SrRh2O6 (P-31m) by DFT-r2SCAN -> atomic volume 13.8 Å³/atom
trigonal Ba₃MnO₉Ti₂ (#164), neutral Ti on the Ba site (site 1 of 2), supercell of 45 atoms by DFT-HSE06 (remark: doubtful: the cell's symmetry or starting geometry may have kept it from a lower structure) -> calculated largest energy gap near the Fermi level 1.918 eV, calculated electronic gap between occupied and empty levels 0.745 eV
orthorhombic CGaHf₂ (#63) by PET-OMat-S (machine-learned potential) -> atomic volume 16.5 Å³/atom
Ti2Ni2Sn (P42/mnm), (100) surface, 13.5 Å film by GAM -> work function φ 3.70 eV
LaScCu2Ni2 (P-3m1) by DFT-HSE06 -> near-Fermi-level density of states (DOS, window half-width ≈ 0.4 eV) 0.417 states/eV per atom
monoclinic LaP₂Sb (#8), Ba atom occupying a La lattice site, 1 out of 9 by BEEF-vdW -> calculated largest energy gap near the Fermi level 0.235 eV, calculated electronic gap between occupied and empty levels 0.000 eV
orthorhombic Ga₂LaSc₂ (#69) by DFT-r2SCAN -> cell length a 6.275 Å, b 6.280 Å, cell length c 12.29 Å, ρ 5.050 g/cm3, mean distance to the closest neighbouring atom 2.829 Å, avg. distance from Sc to its 8 NNs 3.003 Å
monoclinic Cl₆Pb₂Pd(001) (#14), slab thickness = 4.0 Å by r2SCAN+rVV10 (remark: doubtful: it includes the strain energy of another functional's geometry) -> surface formation energy 0.24 J m-2
orthorhombic STe₃W₂ (#31), P atom occupying a S lattice site, 1 out of 4 by rVV10 -> substitution energy E_sub 1.33 eV
monoclinic Hf₃PtS₈ (#10), isolated sheet, 1 layer thick by r2SCAN+D3(BJ) -> CBM depth below vacuum 5.06 eV
triclinic Pt₂Se₈SnTi (#2) by r2SCAN+rVV10 -> cell length a 3.710 Å, b 6.521 Å, cell length c 11.82 Å
trigonal CoRh(101̄0) (#164), slab thickness = 11.3 Å by DFT-r2SCAN -> net spin moment 1.21 μB/atom
trigonal AsGa₄NP₂ (#156), neutral Ga on the As site, supercell of 32 atoms by DFT-r2SCAN -> mean outward relaxation of the nearest neighbours around the defect 0.028 Å, maximum atomic displacement in the host lattice 0.075 Å
tetragonal Al₅CoCr (#123), neutral vacancy on the Cr sublattice, 28-site supercell, all Δμ = 0 relative to the elemental phases by DFT-PBEsol -> E_f 0.15 eV
Mg2B (P-3m1), Ga substituting for B, 1 in 18 by DFT-PBEsol -> near-Fermi-level density of states (DOS, window half-width ≈ 0.4 eV) 0.321 states/eV per atom
monoclinic MnNbRu₂ (#12) by DFT-r2SCAN -> near-Fermi-level density of states (DOS, window half-width ≈ 0.4 eV) 0.515 states/eV per atom, spin polarization near EF 53.36 %, maximum atom-resolved spin moment 3.647 Bohr magnetons
thortveitite (scandium disilicate) by DFT-HSE06 -> calculated largest energy gap near the Fermi level 6.454 eV, calculated electronic gap between occupied and empty levels 6.454 eV
monoclinic Al₂GaPSb₂(010) (#8), slab thickness = 10.5 Å by WC -> calculated lowest direct bandgap 0.974 eV
trigonal SSb₂Sc₃(112̄0) (#164), slab thickness = 7.8 Å by HISS (remark: doubtful: it includes the strain energy of another functional's geometry) -> surface formation energy 0.99 J m-2
Nb14WRh (Cmmm), neutral C interstitial, 32-atom cell, from the pure elements by PET-OMat-S (machine-learned potential) -> E_f -0.25 eV
cubic Au₄BiIn₇ (#215), Zn atom occupying an In lattice site (site 1 of 3), 1 out of 14 by SevenNet-0 (machine-learned potential) -> substitution energy E_sub 0.21 eV
SrAuSbSe3 (P21/m), (010) surface, 8.0 Å film by HISS -> CBM depth below vacuum 3.91 eV
tetragonal Al₄Cu₃La₂Pt (#115), Cd atom occupying an Al lattice site (site 2 of 3), 1 out of 16 by DFT-r2SCAN -> cell length a 4.309 Å, cell length c 10.27 Å, average of the 4 shortest interatomic distances from the doping site 2.637 Å, relative change in volume per atom 0.788 %
cubic Laves phase Rh₂Yb, neutral Rh on the Yb site, supercell of 24 atoms by DFT-r2SCAN (remark: 4f moments left out) -> near-Fermi-level density of states (DOS, window half-width ≈ 0.4 eV) 1.047 states/eV per atom, spin polarization near EF -10.19 %, maximum atom-resolved spin moment 0.977 Bohr magnetons
NiSi (Pmmn), Sb substituting for Si, 1 in 16 by DFT-r2SCAN -> near-Fermi-level density of states (DOS, window half-width ≈ 0.4 eV) 0.327 states/eV per atom
tetragonal GaIn₂Te₃(100) (#139), slab thickness = 8.6 Å by DFT-r2SCAN -> surface formation energy 0.18 J m-2
rutile (titania), Sn atom occupying a Ti lattice site, 1 out of 8 by optB86b-vdW -> calculated largest energy gap near the Fermi level 1.903 eV, calculated electronic gap between occupied and empty levels 1.903 eV; vs experiment: undoped TiO2 (rutile, P42/mnm): band gap 3.03 eV (bulk)
tetragonal MoPt(101) (#123), slab thickness = 6.8 Å by DFT-HSE06 -> work function φ 5.24 eV
rhombohedral Cd₇S₄Se₂Te (#160) by HISS+SOC -> calculated largest energy gap near the Fermi level 0.639 eV, calculated electronic gap between occupied and empty levels 0.639 eV
monoclinic PSe₃Sn (#14) by DFT-r2SCAN -> cell length a 7.205 Å, b 7.732 Å, cell length c 12.14 Å; vs experiment: a = 6.81, b = 7.679, c = 11.706 Å (diffraction structure determination, on the paper's own axes)
rhombohedral Mg₃V₂O₈ (magnesium orthovanadate) (#166), (0001) surface plane, slab thickness = 13.7 Å by TASK -> VBM depth below vacuum 6.93 eV
tetragonal AlCoTi₂ (#139), neutral vacancy on the Al sublattice, supercell of 32 atoms by DFT-r2SCAN (remark: doubtful) -> maximum atom-resolved spin moment 1.217 Bohr magnetons